DFT results

According to r2SCAN+SOC, Ru2CuAl6 (space group C2/m) (C2/m order) has a cell volume per atom of 16 Å3/atom.
At the PBEsol level, Co3Ru2Si10 (space group R-3m, rhombohedral) (under 5 GPa pressure) shows a cell volume per atom of 13 Å3/atom.
At the r²SCAN level, Na2CuSbS4 (space group Pmm2) shows a cell volume per atom of 25 Å3/atom.
According to r²SCAN, Mo5Ta3 (space group Imm2, orthorhombic) has a cell volume per atom of 16 Å3/atom.
At the rev-vdW-DF2 level, GeBi6Te10 (space group R-3m, rhombohedral) (-2.4% equibiaxial strain in (0001)) shows a cell volume per atom of 33 Å3/atom.
At the PBEsol level, ordered W0.25Mo0.75N (space group C2/m, monoclinic) shows a cell volume per atom of 10 Å3/atom.
According to PBEsol, hcp palladium has a cell volume per atom of 15 Å3/atom. Experimentally, Pd (Fm-3m) has a volume of 14.75 Å³/atom (diffraction).
According to SevenNet-0+D3(BJ) (machine-learned potential), C22H12S2 (space group P21) (at 2 GPa) has a cell volume per atom of 9 Å3/atom. Measurements on C22H12S2 (P21) at ambient pressure find a volume of 10.66 Å³/atom (293 K, diffraction).